Calculated properties

DFT (r2SCAN) gives rutile vanadium dioxide a density of states within about 0.2 eV of the Fermi level of 0.454 states/eV per atom, a spin polarisation near the Fermi level of 100 % and a largest spin moment on one atom of 0.960 μB. hybrid DFT (HSE06) predicts that the (110) surface of SnIrHf in F-43m (t_film = 8.9 Å) has a density of states within about 0.2 eV of the Fermi level of 0.602 states/eV per atom. PBEsol+U predicts that HoTiGe in P4/nmm has a density of states within about 0.2 eV of the Fermi level of 0.812 states/eV per atom, a spin polarisation near the Fermi level of 13.67 % and a largest spin moment on one atom of 4.066 μB. As measured, it has an ordered moment of 10 μB (for Ho, 2 K, neutron powder diffraction). DFT (PBEsol) gives the (101) surface of Sn2Nb in I4/mcm (t_film = 8.6 Å) a density of states within about 0.2 eV of the Fermi level of 0.652 states/eV per atom. DFT (PBEsol) predicts that NiPd2Sb6 in P-31m has a density of states within about 0.2 eV of the Fermi level of 0.397 states/eV per atom, a shear modulus (Hill average) of 39.82 GPa, a Young's modulus (Hill average) of 104.6 GPa, an elastic constant C11 of 143.2 GPa, an elastic constant C12 of 68.22 GPa and an elastic constant C13 of 77.73 GPa. DFT (r2SCAN) gives the (010) surface of La6PtZn5 in Cmmm (7.8 Å film) a density of states within about 0.2 eV of the Fermi level of 0.957 states/eV per atom. DFT (r2SCAN) predicts that the (0001) surface of Fe3In in P63/mmc (8.4 Å film) has a density of states within about 0.2 eV of the Fermi level of 0.692 states/eV per atom, a spin polarisation near the Fermi level of -58.31 % and a largest spin moment on one atom of 2.980 μB. DFT (LDA) gives the (100) surface of Os2PuSi2 in I4/mmm (t_film = 6.1 Å) a density of states within about 0.2 eV of the Fermi level of 2.360 states/eV per atom, a spin polarisation near the Fermi level of 74.26 % and a largest spin moment on one atom of 4.948 μB. DFT (PBEsol) predicts that the (10-10) surface of In3AuCa3Ge2 in P-62m (t_film = 6.3 Å) has a density of states within about 0.2 eV of the Fermi level of 0.841 states/eV per atom. v2-sregTM gives TiErGe in P4/nmm a density of states within about 0.2 eV of the Fermi level of 2.260 states/eV per atom, a spin polarisation near the Fermi level of -70.65 % and a largest spin moment on one atom of 2.672 μB. When TiErGe (P4/nmm) is measured, the ordered moment is 8.6 μB (for Er, 2 K, neutron powder diffraction). SG4 predicts that Al3CuPt4 in Fmmm has a density of states within about 0.2 eV of the Fermi level of 0.208 states/eV per atom. rev-vdW-DF2 predicts that Ag2SrGeSi in I4mm has a density of states within about 0.2 eV of the Fermi level of 0.293 states/eV per atom. DFT (PBEsol) gives a (010) film of La6AgIn5 (about 8 Å thick ({110} on the underlying cubic axes)) a density of states within about 0.2 eV of the Fermi level of 1.249 states/eV per atom. DFT (LDA) predicts that Zn3Ni2Ti2 in R-3m has a density of states within about 0.2 eV of the Fermi level of 0.438 states/eV per atom. r2SCAN+rVV10 predicts that the (100) surface of CuAgMg4 in I422 (t_film = 6.5 Å) (remark: doubtful) has a density of states within about 0.2 eV of the Fermi level of 0.415 states/eV per atom. HISS gives a sheet of MoTaS3Se in Cm (2 ML) a density of states within about 0.2 eV of the Fermi level of 0.299 states/eV per atom. hybrid DFT (HSE06) predicts that GaAgSr2 in P4/mmm has a density of states within about 0.2 eV of the Fermi level of 0.597 states/eV per atom. DFT (r2SCAN) predicts that InAgSr in P-62m has a density of states within about 0.2 eV of the Fermi level of 0.579 states/eV per atom. DFT (PBEsol) predicts that Pt2Fe in P-62m has a density of states within about 0.2 eV of the Fermi level of 0.762 states/eV per atom, a spin polarisation near the Fermi level of -38.21 % and a largest spin moment on one atom of 3.090 μB. OFR2 gives Al2Ti in Pmmn a density of states within about 0.2 eV of the Fermi level of 0.673 states/eV per atom. MS0 predicts that V4Ni2P3 in Amm2 has a density of states within about 0.2 eV of the Fermi level of 0.657 states/eV per atom. mBEEF gives ZrLaAs in P4/nmm a density of states within about 0.2 eV of the Fermi level of 0.820 states/eV per atom. r2SCAN+rVV10 gives the (001) surface of Al8Cr in I4/mmm (t_film = 3.9 Å) (remark: doubtful) a density of states within about 0.2 eV of the Fermi level of 0.556 states/eV per atom and a spin polarisation near the Fermi level of -12.68 %. HISS+SOC predicts that a (101) film of Pt2Hf (thickness ≈ 13 Å, indexed as {301} in the underlying tetragonal cell, Ni substituted for the outermost Pt) has a density of states within about 0.2 eV of the Fermi level of 0.333 states/eV per atom. vdW-DF2 gives a (11-20) film of RhLaGe (≈8-Å-thick layer, indices in the ordered crystal's lattice basis) a density of states within about 0.2 eV of the Fermi level of 0.706 states/eV per atom. r2SCAN+SOC gives the (100) surface of Ta3Zr2Ge4 in P2_1/c (t_film = 13.0 Å) a density of states within about 0.2 eV of the Fermi level of 0.392 states/eV per atom. hybrid DFT (HSE06) predicts that the (100) surface of CuPt2 in Pnma (t_film = 7.6 Å) has a density of states within about 0.2 eV of the Fermi level of 0.558 states/eV per atom. HSEsol predicts that the (100) surface of NbZrSb in Pnma (t_film = 7.3 Å) has a density of states within about 0.2 eV of the Fermi level of 0.552 states/eV per atom. AM05 gives the (010) surface of In2Hf in Cmmm (t_film = 13.5 Å) a density of states within about 0.2 eV of the Fermi level of 0.415 states/eV per atom. DFT (r2SCAN) predicts that Ti5Ru4Cu in P4/m has a density of states within about 0.2 eV of the Fermi level of 0.659 states/eV per atom. DFT (r2SCAN) predicts that the (10-10) surface of In4PAs3 in R-3m (t_film = 3.4 Å) (remark: doubtful) has a density of states within about 0.2 eV of the Fermi level of 0.384 states/eV per atom. DFT (PBEsol) gives the (010) surface of Ag2Ba4N in P2_1/m (t_film = 3.8 Å) (remark: doubtful: the cells may differ in a second way, such as a distortion that only some of them made, so their differences needn't come from the stated change) a density of states within about 0.2 eV of the Fermi level of 1.139 states/eV per atom.